Simulation summary

We ran r²SCAN+rVV10 on Bi4O9B2 (P2_1/c, No. 14) and found that its V/N is 13 Å^3/atom. In experiments on it, the volume is 13.55 Å³/atom (diffraction).